First-principles data

formula & space group & case & functional & result & experiment \\
\hline
ZrNbRuC & P-6m2 & - & r2SCAN & formation energy -0.5 eV/atom & - \\
2H-YCuO2 & P63/mmc & - & r2SCAN & unit-cell parameter a 3.533 Å; length of lattice vector c 11.33 Å & a = 3.522, c = 11.42 Å (powder) \\
ordered P$_{2}$Se$_{2.75}$S$_{0.25}$ & P1 & - & PBE0-1/3 & computed band-gap energy 4.0 eV & - \\
Ti$_{4}$O$_{5}$ & I4/m & tin replacing titanium, 1 out of 16 & GFN1-xTB (tight binding) & D(E) averaged from about 0.4 eV below to about 0.4 eV above E$_{F}$ 1.783 states/eV per atom & - \\
La$_{2}$Pd$_{4}$Al$_{3}$Si & P-4m2 & platinum replacing palladium (site 2 of 3), 1 out of 16 & r2SCAN+SOC & D(E) averaged from about 0.4 eV below to about 0.4 eV above E$_{F}$ 0.589 states/eV per atom & - \\
SrRh$_{2}$O$_{6}$ & P-31m & - & PBEsol+DMFT & max. long-lived d moment (PM state) 0.297 μB; largest instantaneous d-shell magnetic moment 1.503 μB & - \\
Y$_{2}$CuGa & - & thin film exposing the (110) face, approximately 7 Å thick & r2SCAN & D(E) averaged from about 0.2 eV below to about 0.2 eV above E$_{F}$ 0.622 states/eV per atom & - \\
Zr$_{5}$GaSn$_{3}$ & P6$_{3}$/mcm & arsenic replacing tin, 1 out of 12 & HSE06 & D(E) averaged from about 0.4 eV below to about 0.4 eV above E$_{F}$ 0.481 states/eV per atom & - \\
AlVO$_{4}$ & Cmcm & - & PET-MAD-S 1.6 (machine-learned potential) & cell volume per atom 11 Å3/atom & - \\
chalcopyrite CuGaSe$_{2}$ & - & titanium replacing gallium, 1 out of 8 & r2SCAN+D3(BJ)-ATM & net magnetic moment of the simulation cell (spin only) 1 μB; largest on-site spin moment 0.861 μB & - \\
Sc$_{3}$RhGa$_{2}$ & P4/mmm & (110) slab, 9.3 Å slab & HSE06 & work function Φ 3.9 eV & - \\
Ag$_{2}$CuZn$_{3}$ & Cmmm & - & WC & D(E) averaged from about 0.4 eV below to about 0.4 eV above E$_{F}$ 0.238 states/eV per atom & - \\